DFT results

- Ni4Au5 in C2/m, spins ferromagnetic: DFT-r2SCAN average DOS within approximately ±0.4 eV of the Fermi level 1.038 states/eV per atom, largest on-site spin moment 0.490 Bohr magnetons
- SrMoO4 in I41/amd: B3PW91 computed min. direct gap 5.851 eV
- ordered CuGa0.5Al0.5Se2 in C2: PET-OMat-S (machine-learned potential) E − E(I-42m ordering) -7.216 meV per atom
- BaSiBr6 in Fm-3m: DFT-HSE06 ρ_calc 3.080 g/cm3, mean NN distance 2.493 Å, lattice parameter a 11.16 Å, mean first-shell distance ⟨R⟩ for the Br site 2.394 Å
- Cd2SrSb2 in P-3m1: DFT-r2SCAN ρ_calc 5.989 g/cm3, mean NN distance 2.992 Å, lattice parameter a 4.751 Å, unit cell dimension c 7.885 Å, mean distance between the antimony site and the 7 closest atoms 3.119 Å; vs experiment: a = 4.709, c = 7.822 Å (diffraction)
- ordered In0.25Ga0.5Al0.25Sb in Aem2: DFT-r2SCAN mean atomic volume 30.5 Å³ per atom
- BaZrN2 in P4/nmm, +1.5% uniaxial strain along [001]: DFT-PBEsol orientationally averaged effective hole mass (harmonic average) 0.460 m_e, ΔE vs. the undeformed cell 1.079 meV per atom, uniaxial stress (+ tensile, − compressive) 1.366 GPa
- ordered KSbS0.5Se1.5 in P1, at 8 GPa: DFT-PBEsol (remark: doubtful: the gap is so narrow that the bands may be inverted) orientationally averaged effective hole mass (harmonic average) 0.396 m_e